Calculated properties

## cubic perovskite CsEuF3
r2SCAN results
computed E_gap: 0.00 eV

## NaAl(CN2)2 (space group #166)
HSE06 results
atomic volume: 10.7 Å^3/atom

## Ti3Fe5Co4Al4 (space group #215)
r2SCAN results
ΔEf: -0.36 eV/atom

## Y2In (space group #194)
r2SCAN results
ΔEf: -0.49 eV/atom

## RbCuSb2Se4 (space group #63)
r2SCAN+rVV10 results
ΔEf: -0.50 eV/atom

## CdP2 (space group Pna21)
HSE06 results
computed Eg^dir: 2.46 eV
lab value: CdP2 (P43212): band gap 2.02 eV (single crystal, 293 K)

## La3SiCl3 (space group #221), ISPIN = 1
r2SCAN results
ΔEf: -1.93 eV/atom

## BaMnFeAs2 (space group Cccm)
r2SCAN results
max. atomic moment: 3.89 μB
magnetisation μ0M: 0.10 T
abs((N_↑ − N_↓)/(N_↑ + N_↓)) at EF: 89 %
ferromagnetic stabilization energy relative to the lowest competing magnetic order: -301 meV per magnetic atom